With HSE06 hybrid DFT, we obtain for a neutral missing hafnium atom (v_Hf) (site 1 of 2) in Hf2Se3 (P21/m, #11) (30-atom cell) a calculated largest E_g near the Fermi energy of 0.493 eV and a calculated energy of the lowest unoccupied state relative to the highest occupied state of 0.000 eV.

Calculations on Ni substituting for Sn in 2H-SnS2 (P-3m1) (1 in 9) with rVV10 yield a calculated largest E_g near the Fermi energy of 0.557 eV and a calculated energy of the lowest unoccupied state relative to the highest occupied state of 0.557 eV. In experiments on undoped SnS2 (hexagonal, P-3m1), the band gap is 2.3 eV.

Calculations on germanium at the arsenic position (Ge_As) (site 3 of 4) in Ga4Al3As4Sb3 (P1, #1) (1 in 8) with DFT (PBEsol) yield a calculated largest E_g near the Fermi energy of 0.334 eV and a calculated energy of the lowest unoccupied state relative to the highest occupied state of 0.000 eV.

Calculations on antimony at the tellurium position (Sb_Te) (site 3 of 4) in Cd6SSeTe4 (P3m1, #156) (1 in 12) with DD-RSH-CAM (remark: doubtful) yield a calculated largest E_g near the Fermi energy of 0.623 eV, a total spin moment per cell of 0.000 Bohr magnetons and a maximum site-projected spin moment of 0.000 Bohr magnetons.

Calculations on a neutral missing sulfur atom (v_S) (site 4 of 7) in Hf3ZrS7Se (Pm, #6) (24-atom cell) with HSE06+D3(BJ) (remark: doubtful: a hybrid seldom loses a moment, so this one has probably kept a false state from its start) yield a calculated largest E_g near the Fermi energy of 1.161 eV, a calculated energy of the lowest unoccupied state relative to the highest occupied state of 0.053 eV, a total spin moment per cell of 0.000 Bohr magnetons and a maximum site-projected spin moment of 0.046 Bohr magnetons.

Calculations on a neutral Na-on-K antisite (next to 4 As, 4 K and 3 Na) in RbK3Na2As2 (P3m1) (32-atom cell) with HISS yield a calculated largest E_g near the Fermi energy of 0.915 eV and a calculated energy of the lowest unoccupied state relative to the highest occupied state of 0.915 eV.

Calculations on FrNbOBr4 (C2, #5) with r2SCAN+D3(BJ) yield a calculated largest E_g near the Fermi energy of 2.132 eV and a calculated energy of the lowest unoccupied state relative to the highest occupied state of 2.132 eV.

With GW (G0W0@r2SCAN), we obtain for SiO2 (P1, #1) a calculated largest E_g near the Fermi energy of 9.120 eV and a calculated energy of the lowest unoccupied state relative to the highest occupied state of 9.120 eV. Experimentally, SiO2 (phase not stated) has a band gap of 9.0 eV (300 K).

With r2SCAN meta-GGA, we obtain for ordered In0.6Ga0.4As (C2, #5) a calculated largest E_g near the Fermi energy of 0.357 eV and a calculated energy of the lowest unoccupied state relative to the highest occupied state of 0.357 eV.

Calculations on neutral lithium at an interstitial site (Li_i) in ordered In0.125Ga0.875Sb (Pmm2, #25) (32-atom cell) with HSE06 hybrid DFT yield a calculated largest E_g near the Fermi energy of 0.583 eV and a calculated energy of the lowest unoccupied state relative to the highest occupied state of 0.000 eV.

Calculations on MgHgZn2S4 (I-42m, #121) with PBEsol+U yield a calculated largest E_g near the Fermi energy of 1.634 eV and a calculated energy of the lowest unoccupied state relative to the highest occupied state of 1.634 eV.

With HSE06 hybrid DFT, we obtain for magnesium at the vanadium position (Mg_V) in LiVSe2 (R3m, #160) (1 in 7) a calculated largest E_g near the Fermi energy of 0.790 eV, a calculated energy of the lowest unoccupied state relative to the highest occupied state of 0.000 eV, a total spin moment per cell of 11 Bohr magnetons and a maximum site-projected spin moment of 1.978 Bohr magnetons.

With DFT (PBEsol), we obtain for iodine at the selenium position (I_Se) in CdZn5SeTe5 (P3m1, #156) (1 in 4) (remark: doubtful) a calculated largest E_g near the Fermi energy of 0.794 eV.

Calculations on cinnabar-type HgSe with GW (G0W0@r2SCAN) yield a calculated largest E_g near the Fermi energy of 1.583 eV and a calculated energy of the lowest unoccupied state relative to the highest occupied state of 1.583 eV. Measurements on HgSe (F-43m) find a band gap of 0.0 eV (zero-gap material).

With r2SCAN meta-GGA, we obtain for S substituting for O (site 7 of 8) in SrZrP2O8 (P-1) (1 in 32) (remark: doubtful: the cell isn't fully relaxed) a calculated largest E_g near the Fermi energy of 3.946 eV and a calculated energy of the lowest unoccupied state relative to the highest occupied state of 3.946 eV.

Calculations on lutetium at the barium position (Lu_Ba) in double perovskite Ba2InTaO6 (1 in 8) with WC yield a calculated largest E_g near the Fermi energy of 3.419 eV and a calculated energy of the lowest unoccupied state relative to the highest occupied state of 0.000 eV.

Calculations on a neutral missing tantalum atom (v_Ta) in CaTa2O6 (C2/m, #12) (36-atom cell) with HSE06 hybrid DFT yield a calculated largest E_g near the Fermi energy of 2.846 eV, a calculated energy of the lowest unoccupied state relative to the highest occupied state of 0.698 eV, a total spin moment per cell of 1 Bohr magnetons and a maximum site-projected spin moment of 0.521 Bohr magnetons. Measurements on undoped CaTa2O6 (phase not stated) find a band gap of 4.0 eV.

Calculations on copper at the zinc position (Cu_Zn) (site 3 of 4) in Cd3Zn4O7 (Cm, #8) (1 in 12) with HSE06 hybrid DFT yield a calculated largest E_g near the Fermi energy of 1.334 eV, a calculated energy of the lowest unoccupied state relative to the highest occupied state of 1.334 eV, a total spin moment per cell of 1 Bohr magnetons and a maximum site-projected spin moment of 0.756 Bohr magnetons.

With DFT (PBEsol), we obtain for Sr3In2P4 (Pnnm, #58) a calculated largest E_g near the Fermi energy of 0.583 eV and a calculated energy of the lowest unoccupied state relative to the highest occupied state of 0.583 eV.

With optB88-vdW, we obtain for KYGeS4 (P21, #4) a calculated largest E_g near the Fermi energy of 2.479 eV and a calculated energy of the lowest unoccupied state relative to the highest occupied state of 2.479 eV. In the lab, it shows a band gap of 3.15 eV.

Calculations on a neutral Cs vacancy in CsSnFBr2 (P-1) (30-atom cell) with HSE06 hybrid DFT yield a calculated largest E_g near the Fermi energy of 2.116 eV, a calculated energy of the lowest unoccupied state relative to the highest occupied state of 1.125 eV, a total spin moment per cell of 1 Bohr magnetons and a maximum site-projected spin moment of 0.134 Bohr magnetons.

Calculations on β-InSe with HSE06+D3(BJ) yield a calculated largest E_g near the Fermi energy of 1.249 eV and a calculated energy of the lowest unoccupied state relative to the highest occupied state of 1.249 eV. Experiment gives it a band gap of 1.34 eV (as the energy of the lowest free exciton, at 17 K, by optical absorption, on a single crystal).

Calculations on Rb2K2HgP2 (R-3m, #166) with evGW0@r2SCAN yield a calculated largest E_g near the Fermi energy of 1.895 eV and a calculated energy of the lowest unoccupied state relative to the highest occupied state of 1.895 eV.

Calculations on KGa3 (F222, #22) with r2SCAN meta-GGA yield a calculated largest E_g near the Fermi energy of 0.421 eV and a calculated energy of the lowest unoccupied state relative to the highest occupied state of 0.421 eV.